formula, space group, theory, enthalpy of formation [eV/atom], expt.
monoclinic Zn₁₆GeSi₇O₃₂, "Cm, No. 8", r2SCANh, -2.2, -
monoclinic Sc₂CuSi, "P2₁/m, No. 11", DFT (r2SCAN), -0.6, -
cubic Ca₂₆MnO₂₇, "Fm-3m, No. 225", r2SCAN0, -3.2, -
hexagonal HfZr₃, "P6₃/mmc, No. 194", r2SCAN+rVV10, 0.0, -
trigonal Sc₁₅IrC₈, "P3m1, No. 156", DFT (r2SCAN), -0.5, -
Ba3Pb2O7, I4/mmm, DFT (r2SCAN), -2.1, -
monoclinic YIrO₅, "C2/c, No. 15", DFT (r2SCAN), -1.7, -
orthorhombic CrP, "Pnma, No. 62", DFT (r2SCAN), -0.6, "formation enthalpy -124 kJ/mol (give or take 0.044, at 298 K, by chemical transport)"
rhombohedral Ba₉Y₂Si₆O₂₄, "R-3, No. 148", r2SCAN+rVV10, -3.4, -
ZrPd2Cu, Pmmn, DFT (r2SCAN), -0.6, -
orthorhombic ZrMnAs, "Pnma, No. 62", r2SCAN+rVV10, -0.9, -
monoclinic AgSbSe₃, "C2/m, No. 12", r2SCANh, -0.1, -
tetragonal NbP, "I4₁md, No. 109", DFT (r2SCAN), -1.1, -
orthorhombic Ca₃Mg₄In₄, "Immm, No. 71", DFT (r2SCAN), -0.4, -
monoclinic Fe₂V₄O₁₃, "P2₁/c, No. 14", r2SCAN+U, -2.2, -
ZnWO4, P2/c, r2SCAN+U, -2.1, formation enthalpy -2.12 eV/atom (298 K)